| formula | symmetry | system | method | result | observed |
|---|---|---|---|---|---|
| high quartz (O₂Si) | - | - | MACE-MPA-0 (machine-learned potential) | atomic volume 14.0 A^3/atom | volume = 13.23 Å³/atom (diffraction) |
| BiSbTe₄ | P6̄m2, hexagonal | - | SCAN | calculated energy band gap 0.00 eV | - |
| As₂BaHg₂ | I4/mmm, tetragonal | -2.4% strain applied along the [110] axis | PET-OMAD-S (machine-learned potential) | atomic volume 25.4 A^3/atom | - |
| PtIrSi | F-43m | - | DFT-PBEsol | atomic volume 14.8 A^3/atom | - |